DFT-r2SCAN predicts that La₂ScAlO₆ (space group C2/m) (+3% biaxial strain in the (100) plane, other dimensions held) has a hole mass (harmonic mean over directions) of 1.559 m_e, an energy relative to the unstrained cell of 27.51 meV/atom and a mean in-plane stress, positive in tension of 11.72 GPa. PBE+D3(BJ) gives Re₂SSe₃ (space group P3m1) a density of 9.650 g/cm³, a mean distance to the nearest neighbour of 2.484 Å, a lattice constant a of 3.168 Å, a lattice constant c of 12.70 Å and a mean distance from the Re site to its 6 nearest neighbours of 2.504 Å. Experimentally, Ge (P43212) has a bulk modulus of 76 GPa (Ge-III, st12, pressure derivative fixed at 5, compression). GFN1-xTB (tight binding) predicts that Ge (space group P4₃2₁2) has a bulk modulus of 59 GPa. DFT-r2SCAN gives SrPbSc₄O₈ (space group Amm2) a hole mass (harmonic mean over directions) of 1.753 m_e. WC gives hcp Cu (+3% biaxial strain in the (11-20) plane, other dimensions held) a density of states within about 0.2 eV of the Fermi level of 0.332 states/eV per atom and a mean Fermi velocity of 9.638 10⁵ m/s. PET-OMAD-S (machine-learned potential) gives delafossite CuRhO2 (space group R-3m) (-1.6% uniaxial strain along [1-100]) an energy relative to the unstrained cell of 1.044 meV/atom and a uniaxial stress, positive in tension of -1.824 GPa. PBE+U gives Mg2Mn9ZnO16 (space group C2) a formation energy of -2.2 eV per atom. GFN1-xTB (tight binding) gives zincblende SiGe (space group F-43m) (-1.2% biaxial strain in the (110) plane) a lowest optical phonon at the zone centre (negative if imaginary) of 336.6 cm⁻¹. GLLB-SC predicts that tetragonal perovskite BaTiO₃ (+0.5% uniaxial strain along [100]) (remark: doubtful) has a hole mass (harmonic mean over directions) of 1.417 m_e. DFT (LDA) gives Hf3Nb2Te10 (space group P-3m1) (remark: doubtful: the average over energy may be far from the value at the Fermi level itself, and can even change the other way) a density of states within about 0.4 eV of the Fermi level of 0.468 states/eV per atom. Experimentally, unstrained PtO2 (P63mc) has a = 3.1, c = 8.32 Å (powder). Experimentally, unstrained PtO2 (phase not stated) has a density of 10200 kg/m³ (298 K). PBE+D3(BJ) predicts that PtO₂ (space group P6₃mc) (-2% uniaxial strain along [1-100]) has a lattice constant a of 3.102 Å, a lattice constant c of 8.511 Å, a density of 10.50 g/cm³, a mean distance to the nearest neighbour of 2.033 Å, a shortest distance from Pt to its first shell of neighbours of 2.033 Å and a longest distance from Pt to its first shell of neighbours of 2.044 Å. DFT-PBE predicts that an atomically thin sheet of MoS₂ has an ionization energy of 5.9 eV.